First-principles data

Q: What does LDA give for TiTaSi2 (space group No. 187) (-3.6% biaxial strain in the (010) plane, other dimensions held)?
A: The computed band gap E_g is 0.00 eV.

Task: estimate the MACE-MPA-0 (machine-learned potential) result for Ta2V2CN3 (space group No. 12).
Answer: atomic volume 9.9 A^3/atom

Q: What does rev-vdW-DF2 give for W2Re2SSe7 (space group No. 156)?
A: The mass density is 9.155 g/cm3, the average distance from each atom to its closest neighbor is 2.516 Å, the cell parameter a is 3.286 Å, the unit-cell parameter c is 25.69 Å and the ⟨d⟩ from the Re site to its 6 NNs is 2.507 Å.

Q: What does PBE give for Ca2WMoO8 (space group No. 5) (-1% biaxial strain in the (010) plane)?
A: The computed E_g^dir is 3.275 eV.

Task: estimate the PBEsol result for CdHgZnTe3 (space group No. 44) (-3% biaxial strain in the (001) plane) (remark: doubtful: the gap is so narrow that the bands may be inverted).
Answer: CBM effective mass 0.03 m0

Task: estimate the r2SCAN result for sodium bromide (space group No. 225) (on the lattice of AgBr).
Answer: average distance from each atom to its closest neighbor 2.893 Å and ⟨d⟩ from the Na site to its 6 NNs 2.893 Å

Q: What does r2SCAN give for Th2Sn3Bi3 (space group No. 166)?
A: The cell parameter a is 6.869 Å, the unit-cell parameter c is 16.80 Å, the mass density is 10.50 g/cm3, the average distance from each atom to its closest neighbor is 3.432 Å, the minimum first-shell coordination distance d_min of Bi is 3.432 Å and the distance from Bi to its farthest first-shell neighbor is 3.435 Å.

Q: What does SevenNet-l3i5 (machine-learned potential) give for ScAlN2O8 (space group No. 5)?
A: The bulk modulus B is 27 GPa.

Task: estimate the AM05 result for BaSnSbCl (space group No. 38) (on the lattice of PbSnSbCl).
Answer: mean density of states in a window of roughly ±0.2 eV centred on E_F 0.273 states/eV per atom and mean magnitude of the group velocity on the Fermi surface 7.166 10⁵ m/s

Task: estimate the GFN1-xTB (tight binding) result for niobium disulfide (space group No. 164) (remark: without LO-TO splitting).
Answer: top zone-centre optical mode 354 cm-1
Experimentally, NbS2 (3-layer polytype, R3m) has a highest zone-centre phonon of 450 cm⁻¹ (Raman spectroscopy).

Q: What does r2SCAN give for PtNi3SiGe3 (space group Pm)?
A: The mean density of states in a window of roughly ±0.2 eV centred on E_F is 0.317 states/eV per atom.

Q: What does r2SCAN give for R-phase bismuth ferrite (at 7.5 GPa)?
A: The largest local spin magnetic moment μ_spin is 3.713 Bohr magnetons.
Measurements on BiFeO3 (rhombohedrally distorted perovskite, R3c) at ambient pressure find an ordered moment of 4.11 μB (single crystal, for Fe).

Task: estimate the PBE result for Na2TaNbO6 (space group No. 83).
Answer: cell parameter a 5.542 Å, unit-cell parameter c 3.985 Å, mass density 5.641 g/cm3, average distance from each atom to its closest neighbor 2.104 Å, minimum first-shell coordination distance d_min of Na 2.548 Å and distance from Na to its farthest first-shell neighbor 3.066 Å

Task: estimate the HSE06@PBE result for Ge6STe5 (space group No. 1) (+1.5% biaxial strain in the (001) plane).
Answer: computed E_g^dir 0.887 eV

Task: estimate the PBE result for ZrTi3V2N6 (space group No. 25) (+1.6% biaxial strain in the (001) plane, other dimensions held).
Answer: mean density of states in a window of roughly ±0.4 eV centred on E_F 0.606 states/eV per atom

Q: What does PBE give for ScCu4In3O8 (space group No. 12) (-1.6% biaxial strain in the (001) plane) (remark: doubtful)?
A: The m_h* (harmonic average over directions) is 3.545 m0.

Q: What does PBE give for Li2Ag3In3 (space group No. 8) (-1.5% biaxial strain in the (001) plane)?
A: The distance from In to its farthest first-shell neighbor is 3.259 Å and the strain perpendicular to the (001) plane is 1.108 %.

Task: estimate the Stillinger-Weber (force field) result for Zn5SSe3Te (space group No. 44).
Answer: bulk modulus B 77 GPa

Task: estimate the PBE result for Co2NiIn (space group No. 139) (+2.4% biaxial strain in the (001) plane).
Answer: cell parameter a 3.792 Å, unit-cell parameter c 7.415 Å, mass density 9.078 g/cm3, average distance from each atom to its closest neighbor 2.651 Å, minimum first-shell coordination distance d_min of Ni 2.651 Å and distance from Ni to its farthest first-shell neighbor 2.681 Å

Task: estimate the PBE+D3(BJ) result for TaMoSe4 (space group No. 8) (-2% biaxial strain in the (100) plane).
Answer: cell parameter a 12.67 Å, lattice parameter b 3.291 Å, unit-cell parameter c 5.713 Å, mass density 8.359 g/cm3, average distance from each atom to its closest neighbor 2.540 Å and minimum first-shell coordination distance d_min of Se 2.532 Å

Task: estimate the CHGNet 0.3.0 (machine-learned potential) result for La2FeGaO6 (space group No. 148).
Answer: atomic volume 12.3 A^3/atom

Task: estimate the PBE result for Rb2CoBi2 (space group No. 63).
Answer: E_form -0.07 eV atom⁻¹

Q: What does MACE-MPA-0 (machine-learned potential) give for NaPd2O3 (space group No. 166)?
A: The atomic volume is 15.2 A^3/atom.

Q: What does LDA give for YIn5N6 (space group No. 164)?
A: The E_form is -0.55 eV atom⁻¹.